Computed values

Compound  Space group  System  Theory  Calculated VBM–CBM gap [eV]  experiment
CuZn2Ga  Pmm2  -  HSE06  0.00  -
In₄ZnCdO₈  R3m  +1.6% biaxial strain in the (0001) plane  r²SCAN+rVV10  0.89  -
wolframite-type TaGaO₄  -  -1.2% biaxial strain in the (001) plane  LDA  3.44  unstrained TaGaO4 (P2/c): band gap = 4.61 eV (powder, diffuse reflectance)
Ga₃In₂N₃As₂  R3m  -  PBEsol  0.00  -
Ti₄C₃N  Cmmm  -  HSE03+SOC  0.00  -
Ir₂TaSc  Pm  -  r²SCAN+SOC  0.00  -
MgKAs  P4/nmm  -  Hartree-Fock  7.45  -
CoHf₂N  Cmcm  -  mBEEF  0.00  -
Rb2ZrCl2I4  C2/m  +1.5% biaxial strain in the (001) plane, other dimensions held  DD-r²SCANH+SOC  4.11  -
Ir₃Zr₂Mg  P4/mmm  -  HSE06  0.00  -
chalcopyrite InAgTe₂  -  -  HSE06  0.98  band gap = 1.0 eV
NiIrScY  F-43m  -  HSE06  0.00  -
BaN₆  Fddd  -  HSE06  4.96  -
Hf₃Sc₂N₄  P-3m1  -  r²SCAN+rVV10  0.00  -
GaNiRuSc  F-43m  -  HSE06  0.00  -
InAlMgS₄  P222  -  GW (G₀W₀@PBE)  3.32  -
CuIn3N2S2  P-4m2  -  HISS  0.55  -
KIrS2  P-3m1  -  HSE06  2.40  -
LaRh2B2P  I4/mmm  -  r2SCAN  0.00  -
Si₂N₂O  Cmc2₁  +0.8% biaxial strain in the (100) plane  evGW0@PBEsol  7.16  -
SnZn₃O  Pm-3m  -  HSE06  0.00  -
H₅NBr₂  Imm2  -  HSE06+D3  5.68  -
B₂NP  P-4m2  -  GW (G₀W₀@r²SCAN)  2.33  -
TiZnF₆  C2/m  -  PBEsol  4.37  -
CdAg₂GeTe₄  I-4  -  HSE06  0.80  -
Tl2Sn2S3  C2/m  -  CAM-B3LYP  3.09  -
Al2ZrO5  Cmcm  -1% biaxial strain in the (001) plane  evGW0@r²SCAN  7.50  -
Ta₃Si  I4/mmm  -  vdW-DF-cx  0.00  Ta3Si (A15, Pm-3n): band gap = 0 eV (a metal, no gap)
GeBi₄Te₇  P-3m1  -1% biaxial strain in the (0001) plane  HSE06  1.03  unstrained GeBi4Te7 (P-3m1): band gap = 0.21 eV (electrical resistivity)
Ca₂NaSbO  P4/mmm  on the lattice of NaCa2AsO  B3PW91  1.58  -
K₄IClBr₂  I-4  -  GW (G₀W₀@r²SCAN)  6.80  -
Cs₄Au₂PBi  Amm2  -  HISS  1.69  -